cubic perovskite BaRuO3 in #221
functional: PBEsol
remark: doubtful
volume: 13 Å³ per atom
lab value: BaRuO3 (R-3m): volume = 13.78 Å³/atom (diffraction)

Si2GeSn in #156, ε_biax = +3% in the (0001) plane
functional: PET-OMAD-S (machine-learned potential)
volume: 25 Å³ per atom

Ti4CN3 in Pmmm, -3% biaxial strain in the (010) plane
functional: PET-MAD-S 1.6 (machine-learned potential)
volume: 9 Å³ per atom

TaRuRhCo in Pmmm, at 2.5 GPa
functional: PBE
volume: 14 Å³ per atom

Ge3Si in #156
functional: PET-OMAD-S (machine-learned potential)
volume: 22 Å³ per atom

EuSiCO in #156
functional: SevenNet-l3i5 (machine-learned potential)
volume: 16 Å³ per atom

cubic antiperovskite Mn3ZnC, ferromagnetic (111) planes stacked antiferromagnetically
functional: AM05
volume: 11 Å³ per atom

InGaPSb in #156, ε_biax = +1% in the (0001) plane
functional: PET-MAD-S 1.6 (machine-learned potential)
volume: 28 Å³ per atom

sodium lithium iodide (Na3LiI4) in #215
functional: PW91
volume: 43 Å³ per atom

cadmium hafnium titanium oxide (Cd2HfTiO6) in #87
functional: SevenNet-0 (machine-learned potential)
volume: 12 Å³ per atom

Zn3Sb2 in Pn-3m
functional: PBE+D3(BJ)
volume: 25 Å³ per atom

2H-WSe2 in #194, -1.6% uniaxial deformation along [1-100]
functional: MACE-MPA-0+D3(BJ) (machine-learned potential)
volume: 20 Å³ per atom
lab value: unstrained WSe2 (P63/mmc): volume = 20.15 Å³/atom (diffraction)

calcium magnesium oxide (Ca3MgO4) in #123
functional: r2SCAN
volume: 13 Å³ per atom

Hg2STe in #166, at p = 3 GPa
functional: AM05
volume: 23 Å³ per atom

magnesium zinc oxide (Mg3Zn2O5) in #166
functional: MACE-MPA-0+D3(BJ) (machine-learned potential)
volume: 10 Å³ per atom

CsCl-type RuAl, ε_biax = +3% in the (001) plane
functional: r2SCAN
volume: 14 Å³ per atom
lab value: unstrained RuAl (Pm-3m): volume = 13.39 Å³/atom (diffraction)

Rb2AgInCl6 double perovskite, ε_biax = -1.5% in the (001) plane
functional: r2SCAN
volume: 28 Å³ per atom

hafnium titanium nitride (HfTi2N3) in #139
functional: PET-OMat-S (machine-learned potential)
volume: 10 Å³ per atom

cobalt nickel germanide (CoNiGe4) in #166
functional: PBEsol
volume: 15 Å³ per atom

strontium ruthenium iron oxide (Sr2RuFeO6) in #225
functional: AM05
remark: doubtful
volume: 12 Å³ per atom

MnSO4 in #216, at p = 1.5 GPa
functional: r2SCAN
volume: 21 Å³ per atom
lab value: MnSO4 (Cmcm) at ambient pressure: volume = 12.09 Å³/atom (diffraction)

Si3GeSn2 in #44
functional: PET-OMat-S (machine-learned potential)
volume: 26 Å³ per atom

Bi2Se in P-3m1, +1% biaxial strain in the (10-10) plane
functional: PBE
volume: 32 Å³ per atom

lutetium scandium oxide (LuScO3) in #12
functional: WC
volume: 13 Å³ per atom